Simulation summary

| compound | symmetry | case | theory | remark | result | experimental value |
|---|---|---|---|---|---|---|
| IrCoNi2Si4 | Pm | - | SevenNet-0 (machine-learned potential) | - | bulk modulus 175 GPa | - |
| cotunnite (lead dichloride) | #62 | +2.25% biaxial strain in the (010) plane, other dimensions held | DFT (PBEsol) | - | calculated band-gap energy 3.70 eV | unstrained PbCl2 (orthorhombic, Pnma): band gap 4.88 eV (298 K) |
| Zn4SSeTe2 | P3m1 | - | r2SCAN meta-GGA | - | directionally averaged hole effective mass (harmonic mean) 0.332 m_0 | - |
| Al5Zn4Au | #8 | on the lattice of AuCu4Al5 | DFT (PBEsol) | - | mean nearest-neighbor separation 2.465 Å; mean first-shell distance ⟨R⟩ for the Zn site 2.605 Å | - |
| Hf3SrBa2O9 | #123 | - | DFT (PBE) | - | atomic volume 14.6 Å3/atom | - |
| MnCa2GeO5 | #8 | - | PBE+U | - | heat of formation -2.68 eV/atom | - |
| yttrium orthoscandate | #194 | +0.8% uniaxial strain along [1-100] | DFT (PBE) | - | atomic volume 13.8 Å3/atom | - |
| geikielite (magnesium metatitanate) | - | +2% biaxial strain in the (0001) plane | PET-OMAD-S (machine-learned potential) | - | atomic volume 10.5 Å3/atom | unstrained MgTiO3 (R-3): volume 10.25 Å³/atom (diffraction) |
| Au4SnSiSb4 | Amm2 | - | DFT (PBEsol) | - | calculated density 10.08 g/cc; mean nearest-neighbor separation 2.631 Å; a 11.97 Å; b-axis lattice constant 3.105 Å; length of lattice vector c 12.60 Å; average of the 9 shortest interatomic distances from the Sn site 3.024 Å | - |
| HfTiO4 | P4/nbm | -2.4% biaxial strain in the (001) plane, other dimensions held | DFT (PBEsol) | - | mean nearest-neighbor separation 1.901 Å; distance from titanium to the closest atom in its first coordination shell 1.854 Å; longest center-to-vertex distance in the Ti coordination polyhedron 1.854 Å | - |
| KHgCl3 | Pm-3m | - | DFT (PBE) | - | Voigt–Reuss–Hill shear modulus 8.77 GPa; polycrystalline Young's modulus (Hill) 23.90 GPa; single-crystal elastic constant C11 46.93 GPa; single-crystal elastic constant C12 20.25 GPa; single-crystal elastic constant C44 6.58 GPa; Poisson's ratio (Hill) 0.363 | - |
| Sb4Se3Te3 | - | isolated sheet, +1.5% biaxial strain in its plane | DFT (PBEsol) | - | effective mass of electrons 0.10 m_0 | - |
| ZnHgCd4S6 | #8 | - | SevenNet-0 (machine-learned potential) | - | bulk modulus 54 GPa | - |
| Mo2Nb2CN3 | #10 | +2% uniaxial strain along [010], other dimensions held | SevenNet-0 (machine-learned potential) | - | strain energy Es 3.694 meV per atom; applied uniaxial stress (σ > 0 for tension) 5.503 GPa | - |
| sodium niobium oxide | #160 | - | DFT (PBE) | - | atomic volume 12.8 Å3/atom | NaNbO3 (Pbcm): volume 11.89 Å³/atom (diffraction) |
| HfGeSi4N8 | #6 | - | DFT (PBEsol) | without LO-TO splitting | highest Γ-point phonon frequency 1060 cm-1 | - |
| HfSiO4 | Imm2 | at 7.5 GPa | r2SCAN meta-GGA | - | effective mass of electrons 0.63 m_0 | - |
| Al2Ga4N5P | #156 | - | MACE-MPA-0 (machine-learned potential) | without LO-TO splitting | highest Γ-point phonon frequency 682 cm-1 | - |
| SnSiO4 | Cmmm | -0.5% uniaxial strain along [001] | DFT (PBE) | - | atomic volume 10.2 Å3/atom | - |
| trilithium nitride | #191 | +0.5% biaxial strain in the (0001) plane | DFT (PBEsol) | without LO-TO splitting | highest Γ-point phonon frequency 690 cm-1 | - |
| AlCd2Pd | #6 | - | WC | - | calculated band-gap energy 0.00 eV | - |
| Bi2ZnGeO6 | #146 | - | DFT (PBEsol) | - | heat of formation -1.47 eV/atom | - |
| Pt4Ni4Ge3V5 | #6 | - | MACE-MPA-0 (machine-learned potential) | - | atomic volume 13.6 Å3/atom | - |
| SnSSe | - | isolated sheet, +4.8% biaxial strain in its plane | HSE06@PBE | - | calculated band-gap energy 1.90 eV | - |
| Pb2TiZrO6 | P4mm | - | vdW-DF-C09 | - | calculated min. direct gap 1.956 eV | - |
| V2PbF8 | #139 | - | PBE+U | - | calculated lowest unoccupied minus highest occupied band energy on the Brillouin-zone sampling grid (can exceed the band gap, 0 if smaller than 0.1 eV) 2.78 eV | - |
| ScYAl2As4 | I4/mmm | - | SevenNet-0 (machine-learned potential) | without LO-TO splitting | highest Γ-point phonon frequency 220 cm-1 | - |
| SnGe3Se4 | #6 | - | SevenNet-l3i5 (machine-learned potential) | doubtful: it includes the strain energy of another functional's geometry | heat of formation -0.27 eV/atom | - |
| InScYN3 | #156 | -3% uniaxial strain along [0001], other dimensions held | DFT (PBEsol) | - | lowest zone-center optical phonon frequency (negative if imaginary) 117.9 cm-1; ε∞ (isotropic average) 9.320; direction-averaged n(0) 3.053; birefringence (ne − no) -0.115 | - |
| TiHfS6 | - | isolated sheet, +2% biaxial strain in its plane | DFT (PBEsol) | - | mean nearest-neighbor separation 2.298 Å; vertical distance between the top and bottom atoms 5.666 Å; distance from titanium to the closest atom in its first coordination shell 2.491 Å; longest center-to-vertex distance in the Ti coordination polyhedron 2.668 Å | - |
| SnAlAu2 | #187 | - | DFT (PBE) | - | electronic DOS in a window of about ±0.2 eV centered on the Fermi energy 0.271 states/eV per atom; average Fermi velocity 11.45 10⁵ m/s | - |
| Mo2WN3 | #194 | -2.4% biaxial strain in the (0001) plane, other dimensions held | r2SCAN meta-GGA | - | electronic DOS in a window of about ±0.4 eV centered on the Fermi energy 0.427 states/eV per atom | - |